Calculations on monoclinic Cu₂SiSe₃ (space group Cc) with GW (G0W0 from r²SCAN) yield a quasiparticle residue at the top of the valence band of 0.71 and a QP renormalization factor Z_CBM of 0.77. Calculations on orthorhombic BaCu₅Ga₇ (space group Imm2) with r2SCAN yield an interband ε2 at 3 eV of 13 and an interband ε2 at 5 eV of 6.8. Calculations on cubic EuTiO₃ (europium titanate) (space group Pm-3m) with r2SCAN yield a net magnetization of 0.00 μB/atom. In the lab, EuTiO3 (perovskite, slightly tetragonal at low temperature, I4/mcm) shows a saturation moment per atom of 1.346 μB (powder, SQUID magnetometry). With r²SCAN+rVV10, we obtain for monoclinic Na₃Tb₂YTe₆ (space group C2/m) a density of states effective mass for electrons of 1.2 m_0, an effective DOS Nc (T = 300 K) of 3.5e+19 cm⁻³, a CB1–CB2 separation of 0.33 eV, a hole effective mass mh* of 0.52 m_0, an effective hole mass for density of states calculations of 1.0 m_0 and an effective density of states in the valence band at room temperature of 2.7e+19 cm⁻³. With r2SCAN, we obtain for tetragonal Nb₃Ir₄Zn (space group P4/mmm) a mean imaginary part of the interband dielectric function from 800 to 2500 nm of 21. With r²SCAN+rVV10, we obtain for monoclinic Cs₂ReCl₄F₂ (space group C2/m) a density of states effective mass for electrons of 21 m_0, an effective DOS Nc (T = 300 K) of 2.3e+21 cm⁻³, an energy offset of the next same-spin conduction band of 0.53 eV, a hole effective mass mh* of 11 m_0, an effective hole mass for density of states calculations of 12 m_0 and an effective density of states in the valence band at room temperature of 1e+21 cm⁻³. With r²SCAN+U, we obtain for orthorhombic LiCuMnO₄ (space group Imma) a Cu magnetic moment of -1.00 μ_B and a Mn magnetic moment of 2.65 μ_B. With r2SCAN, we obtain for orthorhombic Zr₃NiPt₂ZnIn₂ (space group Amm2) a DOS at EF with SOC of 0.29 per eV per atom. With r2SCAN, we obtain for rhombohedral MgCd₂PuO₆ (space group R3) an energy above the convex hull of 27 meV per atom, a cohesive energy of the solid of 4.56 eV atom⁻¹, a D_calc of 7.73 g/cm3 and a ΔEf with SOC of -2.196 eV atom⁻¹. With r²SCAN+rVV10, we obtain for monoclinic C₂H₅LiS (lithium ethanethiolate) (space group P2₁/c) a bulk/shear modulus ratio of 2.15, a longitudinal elastic wave velocity (vl) of 3.91 km s⁻¹, a shear-wave speed cs of 2.09 km s⁻¹, an average speed of sound of 2.34 km s⁻¹, a Debye temperature θD of 317 K and a κph,min of 0.93 W m-1 K-1. With r²SCAN+U, we obtain for monoclinic Zn₂VO₄ (space group C2/m) a nearest-neighbour bond length d(V–O) of 1.87 Å and a nearest-neighbour bond length d(Zn–O) of 1.89 Å. With r²SCAN+rVV10, we obtain for orthorhombic Tl₂AgBr₂Cl₂ (space group Pmm2) a magnitude of the spin contribution to the silver magnetic moment in the presence of SOC of 0.28 μ_B. With r2SCAN, we obtain for trigonal Ni₂Rh₇ (space group P-31m) a cell volume per atom of 13.2 Å³/atom. With r2SCAN, we obtain for Ni2Ge3S3 (space group R-3) a Ni 3d PDOS at EF (states/eV/Ni atom) of 0.79, a Ge 4s PDOS at EF (states/eV/Ge atom) of 0.13, a Ge 4p PDOS at EF (states/eV/Ge atom) of 0.17 and a S 3p PDOS at EF (states/eV/S atom) of 0.19. Calculations on orthorhombic V₆MnRh (space group Amm2) with r2SCAN yield a cell volume per atom of 12.9 Å³/atom. Calculations on Cs(O2)4 (space group Immm) with r²SCAN+rVV10 shifted to the HSE06 gap yield an a-axis refractive index at 589 nm of 3.29, a b-axis refractive index at 589 nm of 7.50 and a refractive index at 589 nm for light polarized along c of 1.72.